At the r²SCAN level, the (11-20) surface of GaAl2P2As (space group P3m1) (5.9 Å film) shows an electron affinity of 5.08 eV.
According to GGA-PBE, the CuPt-ordered InAlP2 (11-20) surface (space group R3m) (6.1 Å thick) has an electron affinity of 4.78 eV.
According to GGA-PBEsol, the (001) surface plane of titanium(IV) oxide (TiO2) (space group Pnma) (4.5 Å thick) has an electron affinity of 4.21 eV. Experimentally, TiO2 (rutile, P42/mnm) has an electron affinity of 3.9 eV (approximate).
At the optB88-vdW level, the Hf3TiO8 (010) surface (space group Immm) (10.1 Å thick) shows an electron affinity of 5.09 eV.
At the rev-vdW-DF2 level, a two-dimensional (2D) nanosheet of orthorhombic stannous selenide (space group Pnma) (number of layers: 2) shows an electron affinity of 3.74 eV. When SnSe (orthorhombic (GeS-type, Pnma)) is measured, the electron affinity is 4.03 eV ((100) face, photoemission plus optical absorption).
According to GGA-PBE, the (11-20) surface plane of copper indium oxide (CuInO2) (space group P3m1) (7.0 Å thick) has an electron affinity of 4.65 eV.
According to PBEsol+D3, a (110)-oriented slab of gallium(III) antimonide (GaSb) (approx. thickness 9 Å, Bi instead of the outermost Sb) has an electron affinity of 3.58 eV.
At the GGA-PBE level, the (001) surface of rock-salt PbTe (space group Fm-3m) (12.9 Å film) shows an electron affinity of 3.49 eV. As measured, PbTe (Fm-3m) has an electron affinity of 4.6 eV.
At the r²SCAN level, the In2GaNAs2 (100) surface (space group Imm2) (5.9 Å thick) shows an electron affinity of 4.18 eV.
At the HSE06@PBE level, the chalcopyrite BeSiAs2 (110) surface (space group I-42d) (15.1 Å thick) shows an electron affinity of 4.47 eV.
At the HSE level, the InScO3 (11-20) surface (space group P3m1) (10.1 Å thick) shows an electron affinity of 2.24 eV.
According to HSE, the In2PAs (11-20) surface (space group R3m) (8.6 Å thick) has an electron affinity of 3.82 eV.
At the LDA level, the Si3GeSn2 (11-20) surface (space group P3m1) (slab thickness 4.2 Å, H-passivated) shows an electron affinity of 3.06 eV.
At the revPBE level, the (11-20) surface of HgCdSTe (space group R3m) (4.4 Å film) shows an electron affinity of 3.25 eV.
According to GGA-PBEsol, the (110) surface of Sc4AlN5 (space group I4/m) (14.7 Å film) has an electron affinity of 3.04 eV.
According to GGA-PBEsol, the (110) surface of tetragonal SiS2 (space group I-42d) (13.3 Å film) has an electron affinity of 4.34 eV.